Simulation summary

Calculations on monoclinic GaAlB₂N₄ (Cm, no. 8) (-1.6% isotropic strain within the (100) plane) with TM (remark: doubtful: the cell isn't fully relaxed) yield an energy relative to the unstrained cell of 8.386 meV/atom and a mean in-plane stress, positive in tension of -10.33 GPa.
With HSE06+D3, we obtain for orthorhombic CH₃Cl (Cmc2₁, no. 36) (under an applied pressure of 1.5 GPa) a lowest optical phonon at the zone centre (negative if imaginary) of 81.31 cm⁻¹.
Calculations on rhombohedral ordered In₀.₅Al₀.₅Bi (R3m, no. 160) (keeping the InAlSb₂ lattice) with PBEsol (remark: without LO-TO splitting) yield a highest zone-center phonon frequency of 308 cm-1.
With PBEsol, we obtain for monoclinic InGaAl₂P₄ (Cm, no. 8) (-1.5% isotropic strain within the (001) plane) a static dielectric constant of 11.7.
Calculations on monoclinic ScAg₃As₂O₈ (C2/m, no. 12) (uniaxial strain ε = +1% along [010]) with PBEsol yield a volume of 13.2 Å³/atom.
Calculations on Pb4ZnCuO6 (C2/m) (on the lattice of Ba4ZnCuO6) with PBEsol+DMFT yield a computed band gap of 1.48 eV.
With r²SCAN, we obtain for orthorhombic calcium dioxide (Immm, no. 71) (under an applied pressure of 10 GPa) a lattice constant a of 3.930 Å, a lattice constant b of 4.030 Å, a lattice constant c of 4.469 Å, a density of 3.381 g/cm³, a mean distance to the nearest neighbour of 1.772 Å and a shortest distance from Ca to its first shell of neighbours of 2.341 Å. Measurements on CaO2 (I4/mmm) at ambient pressure find a density of 3.23 g/cm³.
With PBEsol, we obtain for tetragonal lithium gallium sulfide (I-42d, no. 122) a hole mass (harmonic mean over directions) of 0.582 m_e, a shear modulus (Hill average) of 21.60 GPa, a Young's modulus (Hill average) of 56.19 GPa, an elastic constant C11 of 66.18 GPa, an elastic constant C12 of 30.61 GPa and an elastic constant C13 of 41.49 GPa.
Calculations on monoclinic Cu₂GeSTeSe (P2₁, no. 4) (keeping the Cu₂SnSTeSe lattice) with r²SCAN yield a mean distance to the nearest neighbour of 2.395 Å and a mean distance from the Ge site to its 4 nearest neighbours of 2.482 Å.
Calculations on α-PbO2-type germanium oxide (Pbcn, no. 60) (applied [010]–[100] shear of +1.5%) with HSE06 yield a computed band gap of 4.02 eV. In experiments on unstrained GeO2 (rutile, P42/mnm), the band gap is 4.68 eV.
Calculations on tetragonal Zr₂RuSi₂ (P4/mbm, no. 127) with PBEsol yield a bulk modulus of 181 GPa.
With r²SCAN, we obtain for rhombohedral AgBC₄PN₃ (R3m, no. 160) a computed band gap of 4.02 eV.
With HSE06, we obtain for rhombohedral MgSc₂O (R-3m, no. 166) (remark: without LO-TO splitting) a highest zone-center phonon frequency of 420 cm-1.
Calculations on orthorhombic ordered Ta₀.₅Nb₀.₅N (Pmc2₁, no. 26) with OFR2 yield a volume of 12.8 Å³/atom.
Calculations on orthorhombic SrCd₄Se₂S₃ (Immm, no. 71) with PBEsol (remark: without LO-TO splitting) yield a highest zone-center phonon frequency of 299 cm-1.
With HSE06, we obtain for Co2NiZnN (P4/mmm) a formation energy of -0.16 eV/atom.
With MS-PBEl, we obtain for Zr5Zn (P4/mmm) a formation energy of -0.08 eV/atom.
With rSCAN, we obtain for Ti3S4Se2 (P3m1) (on the lattice of Hf3S4Se2) a computed band gap of 0.20 eV.
With HSE06, we obtain for Zr4NiCu (Cmmm) a density of states within about 0.2 eV of the Fermi level of 0.475 states/eV per atom.
Calculations on D022 VPt₃ (I4/mmm, no. 139) with r²SCAN yield a formation energy of -0.51 eV/atom. Experimentally, it has a formation enthalpy of -110 kJ/mol (direct synthesis calorimetry at 1473 K).
Calculations on cubic LiYAuGa (F-43m, no. 216) with WC (remark: doubtful) yield a mean Fermi velocity of 6.337 10⁵ m/s.
Calculations on monoclinic ordered Al₀.₅Ga₀.₅ (Cm, no. 8) with r²SCAN yield a density of 3.631 g/cm³, a lattice constant b of 7.085 Å, a β of the conventional cell of 122.7 °, a mean distance from Ga to its 6 nearest neighbours of 2.628 Å and a mean distance from Al to its 6 nearest neighbours of 2.641 Å.
With rev-vdW-DF2, we obtain for rhombohedral BaAg₄Sb₂ (R-3m, no. 166) a density of states within about 0.2 eV of the Fermi level of 0.168 states/eV per atom.
Calculations on tetragonal RuPd₂NiGe₂ (P-4m2, no. 115) (uniaxial strain ε = +1% along [001]) with PBEsol yield a volume of 14.1 Å³/atom.
With r²SCAN, we obtain for Ge2C (I-4m2) a volume of 15.1 Å³/atom.
With PBEsol, we obtain for rhombohedral Mo₂Cr₃Fe (R-3m, no. 166) an elastic constant C33 of 449.7 GPa, an elastic constant C44 of 73.52 GPa, a Poisson's ratio (Hill average) of 0.353, a longitudinal speed of sound in a polycrystal of 6.740 km/s, a transverse speed of sound in a polycrystal of 3.210 km/s and an elastic Debye temperature of 464.4 K.
Calculations on hexagonal Fe₃PbSi₂ (P-6m2, no. 187) with r²SCAN yield a net magnetic moment of 1.17 μB/atom.
With r²SCAN, we obtain for orthorhombic NbPd₂ (Immm, no. 71) (-1% isotropic strain within the (100) plane) (remark: without LO-TO splitting) a highest zone-center phonon frequency of 204 cm-1.
Calculations on hexagonal Ta₄ZrVN₆ (P-6, no. 174) with r²SCAN yield a density of 11.66 g/cm³, a mean distance to the nearest neighbour of 2.073 Å, a lattice constant a of 5.192 Å, a lattice constant c of 5.793 Å and a mean distance from the Zr site to its 6 nearest neighbours of 2.229 Å.
With r²SCAN, we obtain for hexagonal BaAuSn (P-6m2, no. 187) a volume of 31.4 Å³/atom.
Calculations on tetragonal CsMgSb (P4/nmm, no. 129) with PBEsol yield a lowest optical phonon at the zone centre (negative if imaginary) of 52.19 cm⁻¹.
Calculations on tetragonal Co₃GeAl₂ (P4/mmm, no. 123) with HSE06 (remark: without LO-TO splitting) yield a highest zone-center phonon frequency of 362 cm-1.